* Mo$_{3}$W$_{3}$Si$_{2}$ (R32): GGA-PBEsol V/N 14.5 Å³/atom
* KNi2Se2 (I4/mmm): SevenNet-l3i5 (machine-learned potential) V/N 20.4 Å³/atom; vs measured: volume 20.49 Å³/atom (300 K, diffraction)
* Pb₂SnSiSb₄ (I4̄, #82), under an applied pressure of 1.5 GPa: GGA-PBEsol V/N 26.7 Å³/atom
* Ti$_{2}$Pd$_{2}$GaSb (Pmm2): HSE V/N 18.3 Å³/atom